A sheet of SnSSe in P6_3mc, #186 (2 layers thick) was studied in HSE06@PBE, where its calculated Eg^dir equals 1.921 eV.
The (100) surface of CoPtGeSi in P21 (9.5 Å film) was studied in DFT (PBEsol), where its mean NN distance equals 2.355 Å, its film thickness t from the outermost nuclear positions equals 7.875 Å and its separation of the closest pair of atoms equals 2.296 Å.
Within DFT (PBE), a (101) slab of CuO in P4_2/mmc, #131 (7.7 Å slab) is found to have a work function φ of 5.42 eV. Measurements on CuO (C2/c) find a work function of 5.34 eV (photoelectric threshold of semiconductor, surface possibly not fully clean).
Within rev-vdW-DF2, TiVSi4 in Amm2, #38 (remark: doubtful: it includes the strain energy of another functional's geometry) is found to have a ΔHf of -0.41 eV per atom.
Within DFT-LDA, a neutral vacancy on the tellurium sublattice in TaMoS2Te2 in P-6m2, #187 (simulation box of 24 atoms) is found to have a density of states within about 0.4 eV of the Fermi energy of 0.348 states/eV per atom.
Within SevenNet-0+D3(BJ) (machine-learned potential), a neutral Bi-on-Sb antisite (site 3 of 3) in BiSb3SeTe5 in Cm (30-atom cell, from the pure elements) is found to have a defect formation enthalpy ΔHf of -0.30 eV.
Within DFT (PBEsol), ZrTi2Si3O12 in P1, #1 is found to have an average distance d_avg from Zr to the 4 nearest atoms of 1.953 Å.
ScIn2Cu3O6 in C2/m was studied in DFT (PBEsol) (remark: doubtful), where its static relative permittivity equals 10.6.
Within DFT-LDA, the (010) surface of In2GaP2As in Imm2 (6.1 Å film) is found to have an electron affinity (EA) of 4.69 eV.
Br substituting for Te in In3GaTeSe3 in P3m1 (1 in 4) was studied in r2SCAN+D3(BJ), where its a equals 4.016 Å, its unit-cell edge length c equals 16.95 Å, its average of the 3 shortest interatomic distances from the doping site equals 2.834 Å and its ΔV_atom/V_atom equals -0.759 %.
Within rev-vdW-DF2, a neutral vacancy on the selenium sublattice (site 5 of 7) in W4SSe7 in Pm, #6 (pure-element reservoirs, 24-atom supercell) (remark: doubtful: it includes the strain energy of another functional's geometry) is found to have a defect formation enthalpy ΔHf of 3.17 eV.
Within MACE-MPA-0+D3(BJ) (machine-learned potential), HfSiO4 in I4_1/amd, #141 is found to have a volume per atom of 10.8 Å^3/atom. Experiment gives HfSiO4 (I41/amd) a volume of 10.73 Å³/atom (diffraction).
A neutral vacancy on the germanium sublattice (site 5 of 5) in Ge5Si in P6_3mc, #186 (simulation box of 48 atoms) was studied in DFT (PBE), where its calculated energy of the lowest unoccupied state relative to the highest occupied state equals 0.000 eV.
A (001) slab of B1 LuN (14.3 Å slab) was studied in DFT (PBE), where its electron affinity (EA) equals 3.12 eV.
Within DFT-LDA, orthorhombic GeS (remark: doubtful) is found to have a directional harmonic mean hole mass ⟨1/mh*⟩⁻¹ of 0.497 m_e. Experiment gives GeS (Pnma) a hole mass of 1.59 m_e (orthorhombic layered, along b, 77 K, ARPES).
Within PBE+D3(BJ), Li4Zn4As3P in P-43m, #215 is found to have a calculated band gap of 1.01 eV.
A (100) slab of Au3CuSn4 in C2/m, #12 (16.1 Å slab) was studied in DFT (PBEsol), where its density of states within about 0.2 eV of the Fermi energy equals 0.442 states/eV per atom.
Within GFN1-xTB (tight binding), a neutral silicon interstitial in Ge5Si3 in Pmm2, #25 (simulation box of 32 atoms) is found to have a calculated maximum bandgap in the neighbourhood of the Fermi energy of 0.391 eV and a calculated energy of the lowest unoccupied state relative to the highest occupied state of 0.000 eV.
Within DFT (PBEsol), a neutral Si vacancy (3-fold site) in Si2CGe in P63mc (32-atom cell, from the pure elements) (remark: doubtful) is found to have a defect formation enthalpy ΔHf of -0.79 eV.
Within rev-vdW-DF2, PtSeTe in P3m1, #156 is found to have a ΔHf of -0.37 eV per atom.
Within DFT (PBEsol), a neutral interstitial carbon atom in In3Te4 in Fd-3m, #227 (simulation box of 28 atoms) (remark: doubtful: the cells may differ in a second way, such as a distortion that only some of them made, so their differences needn't come from the stated change) is found to have a density of states within about 0.4 eV of the Fermi energy of 0.259 states/eV per atom.
Within PET-OMat-S (machine-learned potential), a (11-20) slab of CoNiAs2 in P-3m1, #164 (7.2 Å slab) is found to have a surface energy γ of 1.00 J/m2.
A cadmium dopant on a silver site in LaAg2 in Imma, #74 (site fraction 1/16) was studied in RPBE+D3 (remark: doubtful: it includes the strain energy of another functional's geometry), where its substitution energy E_sub equals -0.02 eV.
Within DFT (PBEsol), a (11-20) slab of Li2TaNbO6 in R-3, #148 (7.7 Å slab) is found to have a surface energy γ of 1.24 J/m2.
Within DFT (PBEsol), a neutral vacancy on the copper sublattice (next to 12 Cu) in Cu7Ni in Fm-3m, #225 (simulation box of 32 atoms) is found to have a density of states within about 0.4 eV of the Fermi energy of 0.388 states/eV per atom.
LaRu2P2 in I4/mmm was studied in r2SCAN meta-GGA, where its density of states within about 0.4 eV of the Fermi energy equals 0.470 states/eV per atom.
A (001) slab of CrB-type CaSi (7.8 Å slab) was studied in DFT (PBE), where its work function φ equals 3.44 eV.
Within HSE06+D3(BJ), a (110) slab of rock-salt LiCl in Fm-3m, #225 (14.3 Å slab) is found to have an electron affinity (EA) of 1.28 eV.
Within SevenNet-l3i5+D3(BJ) (machine-learned potential), a (111) slab of Cs2SnI6 in Fm-3m, #225 (7.0 Å slab) is found to have a surface energy γ of 0.11 J/m2.
Within DFT (PBEsol), the (10-10) surface of wurtzite HgTe in P63mc (16.0 Å film) is found to have an electron affinity (EA) of 4.62 eV. Experiment gives HgTe (F-43m) an electron affinity of 5.5 eV.
Within PET-OMat-S+D3(BJ) (machine-learned potential), the (110) surface of zircon-type LuPO4 in I41/amd (4.8 Å film) is found to have a surface energy γ of 1.18 J/m2.
A bromine dopant on a tellurium site in InBTeF4 in F-43m, #216 (site fraction 1/4) was studied in DFT (PBE) (remark: doubtful: the average over energy may be far from the value at the Fermi level itself, and can even change the other way), where its density of states within about 0.4 eV of the Fermi energy equals 0.138 states/eV per atom.